Computed values

Sc₃SiTe₂ in C2/m, I_Te center (site 2 of 3), sublattice concentration 1/12 by PBEsol => substitution energy E_sub 0.5 eV
TiRuAl2 in F-43m, neutral Ru-on-Al antisite (next to 4 Al and 4 Ru), 32-atom cell, from the pure elements by HSE06 (remark: doubtful: it includes the strain energy of another functional's geometry) => E_f 2.1 eV
MoO2, (110) film, about 10 Å thick, with Se for the outermost O by HISS => work function φ 5.0 eV
SnPdSe₄ in P2/m, isolated sheet, 3L by r2SCAN+rVV10 => calculated bandgap 0.3 eV
CsTlBr₄ (cesium tetrabromothallate) in P2₁2₁2₁, Se_Br center (site 1 of 4), doped with 6.25% selenium by BEEF-vdW (remark: doubtful) => total magnetic moment per cell 0.334 Bohr magnetons, largest local magnetic moment (spin contribution) 0.149 Bohr magnetons
InBa₃Se₄Cl in I4/mcm, Cd_In center, sublattice concentration 1/4 by HSE06 => calculated largest spacing between adjacent energy levels near the Fermi level 3.299 eV, calculated electronic gap between occupied and empty levels 0.000 eV
cubic trihafnium tetranitride in I4̄3d, Zn_Hf center, doped with 4.17% zinc by HSE06 => calculated largest spacing between adjacent energy levels near the Fermi level 2.016 eV, calculated electronic gap between occupied and empty levels 0.000 eV; vs experiment: undoped Hf3N4 (I-43d): band gap 1.8 eV (at an unstated temperature, by x-ray absorption and emission)
Al₅PAsSb₃ in R3m, (112̄0) slab, t_film = 6.3 Å by LDA => IP 5.1 eV
Rh₄Ir₅ in I4/mmm by HSE06 => calculated bandgap 0.0 eV
Pd₂Ca₂Sr in P4/mbm by MACE-MPA-0 (machine-learned potential) => VRH shear modulus G 17.57 GPa, VRH-averaged elastic modulus E 45.18 GPa, elastic stiffness coefficient c11 59.50 GPa, elastic stiffness coefficient c12 24.72 GPa, elastic stiffness coefficient c13 25.75 GPa, elastic stiffness coefficient c33 46.57 GPa
CsSrF3 in P4/mbm, neutral Cs interstitial, 30-atom cell by vdW-DF2 (remark: doubtful) => total magnetic moment per cell 0.334 Bohr magnetons, largest local magnetic moment (spin contribution) 0.023 Bohr magnetons
PdIr₄Nb₅ in P4/mmm, (101) slab, t_film = 11.2 Å by r2SCAN => density of electronic states g(E) within roughly 0.2 eV on either side of the Fermi level 0.782 states/eV per atom
V₂HfB₆ in P6/mmm, (101̄0) slab, t_film = 9.1 Å by r2SCAN => density of electronic states g(E) within roughly 0.2 eV on either side of the Fermi level 0.259 states/eV per atom
Ga₂Sc₂GeO₈ in C2/m, neutral Va_Sc center, pure-element reservoirs, 26-atom supercell by r2SCAN => E_f 13.1 eV
Zr4N3 in P-1, Hf substituting for Zr (5-fold site), 1 in 16 by r2SCAN => substitution energy E_sub 0.1 eV
AlCoTi in P6₃/mmc, (101̄0) slab, t_film = 7.2 Å by r2SCAN => work function φ 3.3 eV
Ti3Ru4Al, (100) film, about 9 Å thick ({110} on the underlying cubic axes), with Ga for the outermost Al by HSE06 => work function φ 4.5 eV
SnCuSbSe₃ in P2₁/m, (010) slab, t_film = 8.0 Å by PBEsol => calculated bandgap 0.5 eV
half-Heusler PdZrGe in F4̄3m, (110) slab, t_film = 8.6 Å by LAK => IP 3.9 eV
Sb₈Se₃ in C2/m, Te_Se center (3-fold site), sublattice concentration 1/9 by HSE06+D3(BJ) => substitution energy E_sub 0.2 eV
Mg2RuPt9 in P4/mmm, neutral B interstitial, 24-atom cell, from the pure elements by PBEsol (remark: doubtful) => E_f 0.2 eV
Sn₂SiGeS₄Se₄ in P1̄ by rev-vdW-DF2 => atomic volume 23 A^3/atom
ZnRuSc₄ in P4/mmm, neutral Zn_Ru center, calculated in a cell of 24 atoms by HSE06 => calculated electronic gap between occupied and empty levels 0.000 eV
CuPtLa₂Mg₄ in Amm2, (010) slab, t_film = 10.8 Å by PBEsol => density of electronic states g(E) within roughly 0.2 eV on either side of the Fermi level 0.713 states/eV per atom